First-principles data

Formula	Space group	System	Theory	Remark	Result	measured
Rb2TeCl2Br4	#87	S_Te defect, 1 in 4	B1WC	-	computed widest gap in the density of states around EF 2.507 eV; computed electronic gap between occupied and empty levels 2.507 eV	-
GaAl6P7	#146	-	vdW-DF2	-	computed widest gap in the density of states around EF 2.004 eV; computed electronic gap between occupied and empty levels 2.004 eV	-
Pb3Cd3S5Se	P1	neutral Cd vacancy (site 2 of 3), 24-atom cell	hybrid DFT (HSE06)	-	computed widest gap in the density of states around EF 1.223 eV; computed electronic gap between occupied and empty levels 0.219 eV	-
Ni2SiO4	Fd-3m	Sc substituting for Ni, 1 in 16	DFT (PBEsol)	-	computed widest gap in the density of states around EF 0.714 eV; computed electronic gap between occupied and empty levels 0.000 eV	-
rutile germanium dioxide	-	-	LDA+U	-	computed widest gap in the density of states around EF 1.542 eV; computed electronic gap between occupied and empty levels 1.542 eV	band gap 4.68 eV (rutile, 10 K, optical absorption)
LiHAlPO5	#2	neutral V_Al defect (site 1 of 2), 36-atom cell	r²SCAN+rVV10	-	computed widest gap in the density of states around EF 6.123 eV; computed electronic gap between occupied and empty levels 0.161 eV	-
Rb3PdF5	#127	Br_F defect (next to 4 Rb), 1 in 20	DFT (PBEsol)	-	computed widest gap in the density of states around EF 2.243 eV; computed electronic gap between occupied and empty levels 2.243 eV	-
Cu3Nb2O8	#2	-	hybrid DFT (HSE06)	not the ground state; doubtful	computed widest gap in the density of states around EF 2.928 eV	Cu3Nb2O8 (P-1): band gap 2.5 eV (film, 145 nm, 295 K, UV-vis absorption edge)
SrAgP	#194	Ge_P defect, 1 in 8	hybrid DFT (HSE06)	doubtful	computed widest gap in the density of states around EF 0.547 eV	-
SiO2	P1	N substituting for O (site 7 of 8), 1 in 16	optB88-vdW	-	computed widest gap in the density of states around EF 4.427 eV; computed electronic gap between occupied and empty levels 0.975 eV	undoped SiO2 (phase not stated): band gap 9.0 eV (indirect)
CsKMgPb	#40	Na_K defect, 1 in 8	hybrid DFT (HSE06)	-	computed widest gap in the density of states around EF 0.268 eV; computed electronic gap between occupied and empty levels 0.268 eV	-
SiC2N4	Pn-3m	-	revPBE0	doubtful: the step to a band edge, which was taken from another method's bands, may not hold here	computed widest gap in the density of states around EF 6.333 eV; computed electronic gap between occupied and empty levels 6.333 eV	-